Computed values

K3Cr4F12 (space group R-3) by HSE06+D3 -> theoretical Eg 3.15 eV
monoclinic GeP by r²SCAN -> theoretical Eg 1.09 eV; vs measured: band gap = 0.9 eV
K4CrAgSb2 (space group Pmma) by r²SCAN -> magnetic moment 0.00 Bohr magnetons per atom
KGaTi2O6 (space group Amm2), non-spin-polarized by r²SCAN -> cell volume per atom 13.3 Å3/atom